Calculated properties

| Formula | Space group | Case | Functional | Remark | Top optical phonon [cm-1] | experiment |
|---|---|---|---|---|---|---|
| Na2GeN2 | I4/mmm | +0.75% biaxial strain in the (100) plane | PBEsol | without LO-TO splitting | 948 | - |
| Sn₃CdO₄ | Amm2 | +1% biaxial strain parallel to (001) | rVV10 | without LO-TO splitting | 452 | - |
| anti-ReO3 Cu₃N | - | - | HSE06 | without LO-TO splitting | 661 | Cu3N (cubic anti-ReO3, Pm-3m): highest zone-centre phonon 629.1 cm⁻¹ (film, FTIR reflectivity and transmissivity) |
| Ca₂Sr₆N₄Se | R3m | +0.8% biaxial strain parallel to (0001) | PET-MAD-S 1.6 (machine-learned potential) | without LO-TO splitting | 425 | - |
| Al₃PtTi₂ | P3m1 | - | PET-OMat-S (machine-learned potential) | without LO-TO splitting | 326 | - |
| L12 PtMn₃ | - | -1.2% strain applied along the [110] axis | PBEsol | doubtful: the cells may differ in a second way, such as a distortion that only some of them made, so their differences needn't come from the stated change; without LO-TO splitting | 289 | - |
| CaB₂SnO₆ | R3̄c | - | PBEsol | without LO-TO splitting | 1237 | - |
| Al₄Ag | R3̄m | - | HSE06 | without LO-TO splitting | 331 | - |
| Al₃ZnSc₂ | R3̄m | +1.5% biaxial strain in (0001), no Poisson relaxation | r²SCAN | without LO-TO splitting | 423 | - |
| Cu₄SrP₂ | R3̄m | at the lattice parameters of BaCu₄P₂ | MACE-MPA-0 (machine-learned potential) | without LO-TO splitting | 236 | - |
| LiPd₇ | Fm3̄m | at the lattice parameters of Pd₇Ni | HSE06 | without LO-TO splitting | 317 | - |
| Fe₂BaPAs | I4mm | +1.5% strain along [100], no Poisson relaxation | PBEsol | without LO-TO splitting | 418 | - |
| BeTe | P4₂/mnm | +2% strain along [110], no Poisson relaxation | PBEsol | without LO-TO splitting | 501 | BeTe (F-43m): highest zone-centre phonon 461 cm⁻¹ (film, Raman scattering) |
| Hf2C | P-31m | - | HSE06 | without LO-TO splitting | 567 | - |
| A15 PtCr₃ | - | external pressure of 1.5 GPa | PBEsol | without LO-TO splitting | 260 | - |
| GaAlB2P4 | Pm | -0.8% biaxial strain in the (100) plane | HSE06 | without LO-TO splitting | 749 | - |